When a (010)-oriented SrCa$_5$Se$_6$ surface (space group C2/m) (slab thickness = 6.3 Å) is calculated with r²SCAN, the E$_{vac}$ − E$_{VBM}$ is 4.19 eV.
We ran LDA on the (11-20) surface of InGaAl3P5 (space group R3m) (5.9 Å film) and found that its E$_{vac}$ − E$_{VBM}$ is 5.51 eV.
When a (110)-oriented K$_3$CrH$_6$ surface (space group Fm$\bar{3}$m) (slab thickness = 5.9 Å) is calculated with PBEsol, the E$_{vac}$ − E$_{VBM}$ is 3.17 eV.
We ran HSE12s on a (010) film of CaO3 (about 9 Å thick, with Se for the outermost O) and found that its E$_{vac}$ − E$_{VBM}$ is 6.64 eV.
We ran r²SCAN on the (100) surface of HgP2 (space group P43212) (7.9 Å film) and found that its E$_{vac}$ − E$_{VBM}$ is 4.78 eV.
We ran SCAN on a nanosheet of platinum disulphide (space group R$\bar{3}$m) (1-layer-thick film) and found that its E$_{vac}$ − E$_{VBM}$ is 6.65 eV.
When a (100)-oriented TlCuBiCl$_6$ surface (space group C2) (slab thickness = 3.5 Å) is calculated with r2SCAN+rVV10, the E$_{vac}$ − E$_{VBM}$ is 6.85 eV.
When a (100)-oriented LiBaBi surface (space group P4/nmm) (slab thickness = 12.4 Å) is calculated with WC, the E$_{vac}$ − E$_{VBM}$ is 2.40 eV.
We ran HSE06 on a (11$\bar{2}$0)-oriented InAl$_3$As$_3$Sb surface (space group P3m1) (slab thickness = 10.4 Å) and found that its E$_{vac}$ − E$_{VBM}$ is 5.39 eV.
When a (001)-oriented In$_2$HfCl$_2$Br$_4$ surface (space group C2/m) (slab thickness = 11.9 Å) is calculated with vdW-DF-cx, the E$_{vac}$ − E$_{VBM}$ is 6.56 eV.
We ran PBEsol on the (110) surface of Mg2Nb2O7 (space group C2/m) (10.4 Å film) and found that its E$_{vac}$ − E$_{VBM}$ is 7.15 eV.
When the (11-20) surface of SnGe4S2Se3 (space group R3m) (7.8 Å film) is calculated with r²SCAN (remark: doubtful: the cells may differ in a second way, such as a distortion that only some of them made, so their differences needn't come from the stated change), the E$_{vac}$ − E$_{VBM}$ is 4.99 eV.
We ran HSE06 on a (100)-oriented SrAl$_2$TiO$_6$ surface (space group C2/c) (slab thickness = 7.8 Å) and found that its E$_{vac}$ − E$_{VBM}$ is 8.05 eV.
We ran rVV10 on a nanosheet of Zr$_2$S$_3$Se (space group C2/m) (2L) and found that its E$_{vac}$ − E$_{VBM}$ is 6.19 eV. Experiment gives ZrS1.5Se0.5 (alloy, P-3m1) an ionisation energy of 6.74 eV ((001) face, photoemission threshold).
When a (100)-oriented Fr$_2$MoOCl$_5$ surface (space group I4mm) (slab thickness = 3.6 Å) is calculated with r²SCAN, the E$_{vac}$ − E$_{VBM}$ is 5.73 eV.
When the (100) surface of Zn3S2Te (space group Imm2) (9.9 Å film) is calculated with HSE06, the E$_{vac}$ − E$_{VBM}$ is 6.32 eV.